compound	space group	expt.	theory	remark	calculated bandgap [eV]
YBiSe3	R3m	-	HSE06	-	1.57
RaAg2SnTe4	C2221	-	r2SCAN+rVV10	-	0.45
LuHSe	P-6m2, hexagonal	-	HSE06	-	2.17
Sr3CdO4	R-3m, rhombohedral	-	HSE06	-	3.84
Cs2LaIO6	Fm-3m	-	HSE06	-	4.01
BaSrI3	Cmc21, orthorhombic	-	HSE06	-	0.89
arsenic dioxide (AsO2)	C2/c, monoclinic	-	r2SCANh	-	3.50
Rb2NaCoCl6	Fm-3m, cubic	-	PBE	-	0.90
La2SI2	R-3m	-	HSE06	-	0.00
LiF	P63/mmc	LiF (NaCl structure, Fm-3m): band gap 13.6 eV	HSE06	-	11.53
TcMnAs	Ama2	-	r2SCAN	-	0.00
Ac2Te2Se	R-3m, rhombohedral	-	r2SCAN+rVV10	-	1.69
CsC6(N3)	Cmcm, orthorhombic	-	HSE06	-	0.00
Li4Sr3V2N6	C2/m, monoclinic	-	HSE06	-	0.87
NdVO2N	Pna21	-	r2SCAN	4f levels left out	0.13
K2Ce(PO4)2	I41/amd, tetragonal	K2Ce(PO4)2 (P21/c): band gap 2.46 eV (optical absorption)	r2SCAN	-	1.81
HfTiTaB6	P6mm, hexagonal	-	r2SCAN	-	0.00
CuHgSeI	Pc, monoclinic	-	r2SCAN+rVV10	-	0.95
RbCu3O2	C2/c, monoclinic	-	HSE06	-	2.77
Lu2MnFeO6	P21/c	-	r2SCAN	-	0.38
RbY2F7	Cmmm, orthorhombic	-	HSE06	-	8.77
NaSrAs	P-62m	-	r2SCAN	-	1.46
Cu3ScGeSe4	P-43m, cubic	-	r2SCAN	-	1.38
CuAlSi2As4	I-4	-	HSEsol	-	1.34